Calculations on ordered LaTa<sub>0.5</sub>Nb<sub>0.5</sub>O<sub>4</sub> (#3) (uniaxial strain ε = -0.5% along [001]) with PBE0 yield a calculated minimum direct band gap of 6.037 eV.

Calculations on CoNiAl<sub>2</sub> intermetallic (#123) (+2.4% (100) biaxial strain, out-of-plane dimension fixed) with PBEsol yield a density of states N(E) averaged over approximately E<sub>F</sub> ± 0.2 eV of 0.583 states/eV per atom, a mean magnitude of the group velocity on the Fermi surface of 3.799 10⁵ m/s, an energy relative to the unstrained structure of 15.06 meV atom⁻¹ and an average in-plane stress (tensile positive) of 8.437 GPa.

Calculations on ScGe2SbTe5 (P3m1) (-1.5% biaxial strain in the (0001) plane) with GLLB-SC yield a directionally averaged hole effective mass (harmonic mean) of 0.127 m_e.

With PET-OMAD-S+D3(BJ) (machine-learned potential), we obtain for ordered In<sub>0.5</sub>Ga<sub>0.5</sub>Se (#160) a lowest zone-center optical phonon frequency (negative if imaginary) of 41.82 cm-1.

Calculations on MgBi (P-6m2) with PBEsol yield an a of 3.647 angstrom, a cell parameter along the c axis of 4.640 angstrom, a theoretical density of 7.248 g/cc, a mean nearest-neighbour (NN) spacing of 3.133 angstrom, a shortest bond length from Bi to its first coordination sphere of 3.133 angstrom and a d<sub>max</sub> from Bi to its first coordination shell of 3.133 angstrom.

When unstrained Te (P3121) is measured, the band gap is 0.33 eV (0 K). With LDA (VWN), we obtain for trigonal tellurium (#152) (uniaxial strain ε = +1% along [1-100]) a calculated energy gap of 0.00 eV.

Calculations on trigonal AlCl3 (P321) with r2SCAN yield a ΔE (vs. R-3c phase) of 97.60 meV atom⁻¹.

Calculations on ZrGe<sub>2</sub>SiO<sub>8</sub> (#35) with r2SCAN yield a heat of formation of -2.42 eV atom⁻¹.

With BLYP, we obtain for ordered PbZr<sub>0.5</sub>Ti<sub>0.5</sub>O<sub>3</sub> (#25) (remark: doubtful: it includes the strain energy of another functional's geometry) a heat of formation of -2.49 eV atom⁻¹.

With GFN1-xTB (tight binding), we obtain for ordered W<sub>0.75</sub>Mo<sub>0.25</sub>Se<sub>2</sub> (#44) (uniaxial strain ε = -1.5% along [001]) a calculated minimum direct band gap of 1.463 eV.

Calculations on Ge<sub>5</sub>Si (#156) with Tersoff (force field) (remark: without LO-TO splitting) yield a top zone-centre optical mode of 425 cm-1.

With PBEsol, we obtain for EuPbSeTe (R3m) (-1.5% biaxial strain in the (0001) plane) a magnetization M of 1.75 Bohr magnetons per atom.

With PET-OMat-S (machine-learned potential), we obtain for ordered Zr<sub>0.5</sub>Ti<sub>0.5</sub>Se<sub>2</sub> (#119) (under biaxial strain of +3% in the (001) plane) an energy relative to the unstrained structure of 21.39 meV atom⁻¹ and an average in-plane stress (tensile positive) of 4.233 GPa.

In the lab, unstrained PtSn4 (Ccce) shows a volume of 23.39 Å³/atom (diffraction). Calculations on PtSn<sub>4</sub> intermetallic (#68) (under biaxial strain of +1.5% in the (001) plane) with PBEsol yield a volume per atom of 25.2 A^3/atom.

With PBEsol, we obtain for InNaO (indium sodium oxide) (#123) a volume per atom of 16.6 A^3/atom.

Calculations on NbVO<sub>4</sub> (niobium vanadium oxide) (#65) (uniaxial strain ε = +0.75% along [001]) with r2SCAN yield an a of 6.537 angstrom, a b lattice parameter of 6.634 angstrom, a cell parameter along the c axis of 3.041 angstrom, a theoretical density of 5.234 g/cc, a mean nearest-neighbour (NN) spacing of 1.985 angstrom and a shortest bond length from Nb to its first coordination sphere of 1.966 angstrom.